First-principles data

- half-Heusler BiCoHf in #216: WC V/N 19.2 Å³/atom
- Au2Cu2In3Sn in #25: PBEsol (remark: doubtful: it includes the strain energy of another functional's geometry) E_form -0.11 eV per atom
- BeP2SSc2 in #187: PET-OMat-S (machine-learned potential) (remark: without LO-TO splitting) highest phonon wavenumber at q = 0 (without LO–TO splitting) 909 cm^-1
- CrVO4-type PVO4 in Cmcm, no spin: LAK (remark: doubtful) N(E) within ~0.4 eV of EF 0.540 states/eV per atom
- Fe4Co3Ni in Cmmm, +4.5% shear strain between [100] and [010]: PBEsol N(E) within ~0.2 eV of EF 1.018 states/eV per atom, spin polarization ratio near the Fermi energy -71.97 %, highest spin moment of any atom 2.688 μB, E(ε) − E(0) 8.990 meV per atom, σ_shear 5.908 GPa
- C2K2Pt in #164: r2SCAN E_form -0.23 eV per atom
- ordered GaTe0.5Se0.5 in #164, P-3m1-type order, 15% pairs of dissimilar atoms: PBE+D3(BJ) E_form -0.41 eV per atom
- MoN3Nb2 in #12: SevenNet-l3i5 (machine-learned potential) (remark: doubtful: it relaxed to a cell whose proportions differ from the given one's by over 8%) wavenumber of the lowest-lying optical phonon at the Brillouin zone centre (negative if imaginary) -31.08 cm^-1
- WMoS4, sheet, +0.75% uniaxial strain in its plane, at right angles to a shortest lattice vector: GFN1-xTB (tight binding) CBM effective mass 0.48 mₑ
- In2Ga3AlN6 in Cm: LDA (remark: doubtful: it includes the strain energy of another functional's geometry) E_form -0.71 eV per atom
- BrK2Na2P in #99: HSE06@PBE computed minimum direct energy gap 0.859 eV
- Cd4MgO8Zn3 in #6, under uniaxial strain of +2.4% in the [001] direction: PBEsol E(ε) − E(0) 1.912 meV per atom, uniaxial tensile stress (negative in compression) 1.942 GPa
- CsGeH6KO6 in #146: SevenNet-0 (machine-learned potential) elastic modulus C44 10.32 GPa, Poisson's ratio (Hill) 0.384, longitudinal sound speed in the polycrystalline material 3.109 km s⁻¹, transverse wave speed cT in a polycrystalline solid 1.351 km s⁻¹, Debye temperature from elastic wave velocities 201.4 K
- NbP in #109: r2SCAN0 computed bandgap energy 0.00 eV [measured: band gap 0 eV (a metal, no gap)]
- Mo7Si8Zr in #47, constrained to the ZrTi7Si8 lattice: LDA computed bandgap energy 0.00 eV
- CdMgSSe in #156, -0.75% equibiaxial strain in (0001): PET-MAD-S 1.6 (machine-learned potential) V/N 25.5 Å³/atom
- ordered In0.5Al0.5As in #164, constrained to the GaAlAs2 lattice: r2SCAN (remark: without LO-TO splitting) highest phonon wavenumber at q = 0 (without LO–TO splitting) 341 cm^-1
- InN7Sc4Y2 in #107: MACE-MPA-0+D3(BJ) (machine-learned potential) elastic modulus C44 139.7 GPa, Poisson's ratio (Hill) 0.201, longitudinal sound speed in the polycrystalline material 8.231 km s⁻¹, transverse wave speed cT in a polycrystalline solid 5.034 km s⁻¹, Debye temperature from elastic wave velocities 713.7 K
- alpha2-GaTi3, under uniaxial strain of -1.5% in the [11-20] direction: AM05 V/N 15.6 Å³/atom [measured: unstrained GaTi3 (P63/mmc): volume 16.54 Å³/atom (diffraction)]
- C5HfTi3W in #160, -0.5% equibiaxial strain in (0001): PBE lattice strain perpendicular to the (0001) planes 0.299 %
- cubic perovskite BaO3Ru in #221: r2SCAN spin polarization ratio near the Fermi energy -54.24 %
- rock-salt TiN in Fm-3m: WC N(E) within ~0.2 eV of EF 0.402 states/eV per atom, ⟨vF⟩ 7.308 10⁵ m/s
- ordered ZrSi0.5Ge0.5 in #47: PBE ρ_calc 6.229 g/cc, mean distance to the closest neighbouring atom 2.754 Å, lattice parameter a 3.828 Å, unit-cell parameter b 3.960 Å, c-axis length 4.980 Å, avg. NN distance at the Zr site (12 neighbors) 3.025 Å
- ordered MnGa0.5Al0.5 in #47, (010)-layered antiferromagnetic order: PBE magnetic moment 0.00 μB per atom